Formula, Symmetry, System, lab value, Functional, Remark, IP [eV]
orthorhombic KNaTe, Pnma, "(0 0 1) surface, thickness t = 13.9 Å", -, DFT (r2SCAN), -, 3.6
wurtzite CdO, -, "(11-20) surface, thickness t = 3.6 Å", -, DFT (PBEsol), -, 5.7
monoclinic PtS2Se2Sn, C2/m, "ultrathin sheet, N = 2 layers", -, r²SCAN+rVV10, -, 6.0
monoclinic As2Se3, C2/m, "ultrathin sheet, N = 2 layers", -, r²SCAN+D3(BJ), -, 5.3
cubic C, Fd-3m, "(1 1 1) surface, 4.1 Å thick hydrogen-passivated film", -, DFT (r2SCAN), -, 4.1
monoclinic Co2GeS2Se, P21, "(0 0 1) surface, thickness t = 16.6 Å", -, DFT (PBEsol), -, 5.1
strontianite (CO3Sr), -, "(0 0 1) surface, thickness t = 16.8 Å", -, LAK, -, 4.8
Sb2Se3, -, sheet, -, HSE06@PBE, -, 5.4
hexagonal CrN3Sr3, P63/m, "(0001) surface, thickness t = 5.3 Å", -, DFT (PBE), doubtful, 2.3
InGaSeTe, R3m, "sheet, 2 layers", -, DFT (LDA), doubtful, 4.9
monoclinic GeO4Si, P21/c, "(0 0 1) surface, thickness t = 7.0 Å", -, DFT (PBEsol), -, 7.3
VSnO4, Cmmm, "(100) surface, 6.5 Å film", -, PW91, -, 6.6
rhombohedral AsGaInN, R3m, "(11-20) surface, thickness t = 7.4 Å", -, DFT (PBE), -, 4.6
S2Zr, -, "ultrathin sheet, at an in-plane biaxial strain of -0.75%", -, DFT (r2SCAN), -, 6.6
zinc-blende GeSi, -, "(1 1 0) surface, 17.6 Å thick hydrogen-passivated film", -, HSE06@PBE, -, 4.7
monoclinic Ge2Si3, C2/m, "(1 0 0) surface, 5.7 Å thick hydrogen-passivated film", -, HSE06@PBE, -, 5.3
rhombohedral GeSeSnTe, R3m, "(11-20) surface, thickness t = 8.3 Å", -, DFT (LDA), -, 4.8
trigonal AlInP2, P3m1, "(11-20) surface, thickness t = 10.0 Å", -, DFT (r2SCAN), -, 5.7
rhombohedral AlInN2, R3m, "(11-20) surface, thickness t = 9.9 Å", -, LAK, -, 5.3
monoclinic Bi3Ge2SbTe8, Pm, "ultrathin sheet, 1L", -, DFT (LDA), -, 5.4
cubic Cs2F6FeNa, Fm-3m, "(1 1 0) surface, thickness t = 6.1 Å", -, DFT (PBEsol), -, 5.6
BN, Fmm2, "sheet, 3 layers", -, HSE06@PBE, -, 6.5
orthorhombic CO4Si, C2221, "(1 1 0) surface, thickness t = 4.4 Å", -, DFT (PBEsol), -, 8.6
2H-WS2, P63/mmc, "sheet, 4 layers", "WS2 (R3m): ionisation energy = 5.74 eV (film, 1 layer)", rev-vdW-DF2, -, 5.4
rock-salt OZn, Fm-3m, "(0 0 1) surface, thickness t = 10.8 Å", "OZn (P63mc): ionisation energy = 7.3 eV (n-type, depends on adsorbed gases)", HSE06@PBE, -, 6.6
AlAsGa2Sb2, -, "(010)-oriented slab, approximately 9 Å in thickness, {100}-oriented in the parent tetragonal frame, phosphorus in place of the outermost arsenic", -, PW91, -, 4.8
trigonal CdMg3O6Zn2, P31m, "(10-10) surface, thickness t = 10.0 Å", -, HSEsol, -, 6.9
rhombohedral AlN2Sc, R3m, "(11-20) surface, thickness t = 9.8 Å", -, hybrid DFT (HSE06), -, 4.8
trigonal S3SeSn2, P-3m1, "ultrathin sheet, 1L", -, vdW-DF-cx, -, 6.5
trigonal Al2CaSi2, P-3m1, "(11-20) surface, thickness t = 4.1 Å", -, DFT (PBEsol), -, 4.4
tetragonal H4K2Pt, I4/mmm, "(1 0 0) surface, thickness t = 14.2 Å", -, DFT (LDA), -, 5.0
monoclinic HfS3SeZr, Cm, "ultrathin sheet, N = 2 layers", -, PBE+D3(BJ), -, 6.0